With HSEsol, we obtain for SnTe3O8 (Ia-3) a net magnetic moment μ of 0.00 Bohr magnetons per atom.
With r²SCAN, we obtain for the (3 1 -1) facet of monoclinic NiPd3O8 (No. 12) (spin-unpolarized) a surface energy of 1.59 J/m^2.
With r²SCAN+D4 with independent particles and HSE06's gap, at long wavelengths, we obtain for orthorhombic Ge11S14 (No. 38) a static birefringence Δn (IPA) of 0.239 and a static refractive index in the independent-particle approximation of 2.54.
With r²SCAN, we obtain for trigonal Sc6ZrTe9 (No. 162) an atomic volume of 28.1 Å³/atom.
Calculations on orthorhombic CoRu2B (No. 62) with r²SCAN yield a B0 of 275 GPa.
Calculations on cubic GdRu2Sb (No. 225) with r²SCAN yield a density of 11.21 g/cc, a formation energy ΔEcp relative to the most competing phases of 287 meV per atom and a crystal binding energy relative to isolated atoms of 5.18 eV per atom.
With r²SCAN, we obtain for the (11-22) facet of hexagonal Li2PtSi3 (No. 194) a surface energy of 1.12 J/m^2.
With r²SCAN, we obtain for tetragonal NbAs (No. 109) a B0 of 172 GPa. When it is measured, the bulk modulus is 180 GPa (tetragonal, high-pressure XRD).
Calculations on rhombohedral MgSi2C2 (No. 166) (temperature: 300) with Boltzmann equation in r²SCAN yield a direction-averaged lattice contribution to the thermal conductivity at 300 K from Boltzmann transport theory at the r2SCAN level of 50.97 W/m·K, a lattice thermal conductivity along the least conductive direction at 300 K (r2SCAN) of 34.28 W/m·K, a maximum-to-minimum directional phonon thermal conductivity ratio at 300 K from the r²SCAN functional of 1.7, a mean phonon Γ/ω (r2SCAN, 300 K) of 0.5 % and a wave-like tunneling fraction of the lattice thermal conductivity at 300 K from the Boltzmann transport equation with r2SCAN of 0.28 %.
With r²SCAN, we obtain for the (21-34) facet of rhombohedral Y6TaO12 (No. 148) a work function φ of 5.35 eV.
With r²SCAN, we obtain for cubic ScMgPt2 (No. 225) an atomic volume of 16.6 Å³/atom.
With r²SCAN+U, we obtain for triclinic Na3Li2Cu3Ti4O12 (No. 2) a modulus of rigidity of 54 GPa and a Young modulus of 141 GPa.
Calculations on Mg3MoB8 (P6/mmm) with r²SCAN yield an atomic volume of 9.3 Å³/atom.
Calculations on CaLaH3F2 (P-4m2) with HSE (remark: with a line 76% as strong at 1047 cm⁻¹) yield a HSE06 main Raman peak position in the region above 50 cm⁻¹ of 84 cm-1.
With r²SCAN, we obtain for Se8S (C2) an atomic volume of 29.1 Å³/atom.
With r²SCAN, we obtain for the (0 0 1) facet of monoclinic In2TiSe5 (No. 12) a VBM depth below vacuum of 5.91 eV.
Calculations on monoclinic MnCoSi4 (No. 12) with Meep, on r²SCAN with the gap of HSE06 yield a WGP extinction ratio at 365 nm of 46.7 dB and a TM transmittance of the wire-grid polarizer at 365 nm of 60 %.
With r²SCAN, we obtain for Ti6NbVCN7 (R3m) a maximum local magnetic moment of 0.75 μ_B, a spontaneous magnetization of 0.00 T, an unsigned degree of spin polarisation at EF of 0.00 % and an E(lowest non-FM order) − E(FM) of -28.6 meV per magnetic atom.
With HSE, we obtain for Cs2SrCdBiAs (Pbam) a calculated minimum direct band gap of 0.59 eV.
Calculations on hexagonal YTaB4 (No. 191) (spin-orbit: if heavy) with the bands' velocities (r²SCAN, with PBEsol's spin-orbit correction) yield a Drude plasma frequency calculated with r2SCAN of 4.47 eV.
Calculations on hexagonal GeTa5N4 (No. 187) with r²SCAN yield a modulus of rigidity of 171 GPa and a Young modulus of 432 GPa.
With r²SCAN, we obtain for MnP-type VS (spin-unpolarized) a formation energy of -1.04 eV per atom. As measured, VS (phase not stated) has a formation enthalpy of -188 kJ/mol (298 K).
With r²SCAN, we obtain for hexagonal InZr4N3 (No. 194) a formation energy of -1.59 eV per atom.
With r²SCAN, we obtain for cubic Ce2GeN4 (No. 227) a net magnetic moment μ of 0.00 Bohr magnetons per atom.
Calculations on cubic La3Se4 (No. 220) with a learned potential, quasi-harmonic to first order, on a structure that the potential relaxed and DFT didn't yield a direction-averaged linear CTE at 300 K (MLIP) of 15.8 ×10⁻⁶ K⁻¹, a mean linear thermal expansion coefficient from 300 to 1000 K predicted by a machine-learning potential of 16.1 ×10⁻⁶ K⁻¹, an average Grüneisen parameter at 300 K from a machine-learning potential of 2.28, a thermal pressure coefficient at 300 K from a machine-learning potential of 3.51 MPa/K, a linear thermal expansion coefficient along the a axis at 300 K from a machine-learning potential of 15.8 ×10⁻⁶ K⁻¹ and a linear thermal expansion coefficient along the b axis at 300 K from a machine-learned potential of 15.8 ×10⁻⁶ K⁻¹.
With HSE, we obtain for defect chalcopyrite HgIn2Te4 a calculated band gap of 1.30 eV. When HgIn2Te4 (I-4) is measured, the band gap is 0.86 eV (defect chalcopyrite, 298 K, structure assignment uncertain).
Calculations on TlBiS4 (P4/nbm) (temperature: 900, bands: hse06, carriers: electrons, doping: 19) with r²SCAN's bands fitted to HSE06's (with spin-orbit coupling) yield an E_CBM − E_VBM of the bands used (HSE06+SOC) of 0.34 eV.
Calculations on trigonal K5La3As2S2 (No. 164) with r²SCAN+rVV10 yield a formation energy of -1.34 eV per atom.
Calculations on rhombohedral Bi2Sn2Te3 (No. 166) with r²SCAN yield a spin polarization of the current (negative for minority spin) of 0.00 %, a minimum plasma energy ħω_p over all directions of 4.61 eV, an intraband plasma frequency maximised over crystal directions of 4.68 eV, a bulk resistivity times mean free path, ρ0λ of 15.9 10⁻¹⁶ Ω m², a (ρλ)_min (best transport axis) of 15.7 10⁻¹⁶ Ω m² and a ρ0λ along the worst transport axis of 16.0 10⁻¹⁶ Ω m².
Calculations on orthorhombic WO3 (No. 19) with r²SCAN, of the electrons alone, at long wavelengths yield a linear birefringence of 0.314 and a refr. index of 2.289. Experiment gives WO3 (P21/c) a size of the birefringence of 0.42 (single crystal, 298 K, maximum birefringence, modified Chaulnes method) and a refractive index of 2.5 (single crystal, 298 K, mean of principal indices, modified Chaulnes method).
Calculations on the (0001) facet of trigonal BiTeBr (No. 156) with r²SCAN+rVV10 yield a surface energy of 0.15 J/m^2.
Calculations on ZnSi2PN5 (Cm) with r²SCAN yield a formation energy of -0.80 eV per atom.